YSeCl (space group #59), cell parameters taken from YSCl by r²SCAN+D3(BJ) (remark: doubtful) => harmonic average of the effective mass of holes over crystal directions 0.651 m_e
Lu3Al7 (space group #65) by r²SCAN+SOC => atomic volume 19.3 A^3/atom
Au3Ga (space group #146) by optB88-vdW (remark: doubtful: it includes the strain energy of another functional's geometry) => total energy with respect to the Immm structure 25.03 meV per atom
CdGa2PbAs4 (space group I-42m) by r2SCAN meta-GGA => incompressibility 59 GPa
C2HCl5 (space group Pnma), at 0.5 GPa by rVV10 => harmonic average of the effective mass of holes over crystal directions 2.837 m_e
C28H26N4S4 (space group P-1), at 3 GPa by rVV10 (remark: doubtful: the cell isn't fully relaxed) => atomic volume 8.7 A^3/atom; vs expt.: C28H26N4S4 (P-1) at ambient pressure: volume = 10.55 Å³/atom (133 K, diffraction)
NaTi2O4 (space group Imm2) by WC => theoretical band gap 0.00 eV
SnSi2 (space group Pmna), +1% uniaxial strain along [010] by DFT (PBEsol) => average DOS within approximately ±0.4 eV of the Fermi level 0.156 states/eV per atom, ΔE vs. the undeformed cell 0.662 meV per atom, uniaxial stress (tension positive) 0.789 GPa
VMo4Sn (space group #65) by r2SCAN meta-GGA => average DOS within approximately ±0.2 eV of the Fermi level 0.925 states/eV per atom
ScNi2Cd (space group #225) by DFT (PBEsol) => lowest zone-center optical phonon frequency (negative if imaginary) 134.3 cm^-1
SiO2 (space group Imma) by HSE06 hybrid DFT => atomic volume 11.2 A^3/atom; vs expt.: SiO2 (P3221): volume = 12.55 Å³/atom (diffraction)
CuAuInSn2 (space group #156) by DFT-LDA => E_form -0.02 eV atom⁻¹